Calculations on monoclinic TaTiRe2 (P2/m) (-1.5% equibiaxial strain in (001)) with PBE yield a volume of 15.6 Å³/atom.

Calculations on Zn3Se2Te (P-3m1) with PBE yield a volume of 20.9 Å³/atom.

With RPBE, we obtain for Hf2Ti3O10 (R-3m) a volume of 10.3 Å³/atom.

Calculations on hexagonal ordered WS1.5Se0.5 (P-6m2) with PBE+D3(BJ) yield a volume of 18.0 Å³/atom.

Calculations on Ni3Cu3Sn2 (R3m) with PET-OMat-S (machine-learned potential) yield a volume of 13.6 Å³/atom.

In experiments on Si3N4 (P63/m), the volume is 10.39 Å³/atom (150 K, diffraction). With vdW-DF-cx, we obtain for β-Si3N4 (P6_3/m) a volume of 10.6 Å³/atom.

Calculations on tetragonal ordered In0.2Ga0.4Al0.4As (I-4m2) with PBE+D3(BJ) yield a volume of 23.9 Å³/atom.

With SevenNet-0 (machine-learned potential), we obtain for tetragonal ordered CdS0.5Se0.5 (P4/mmm) a volume of 22.4 Å³/atom.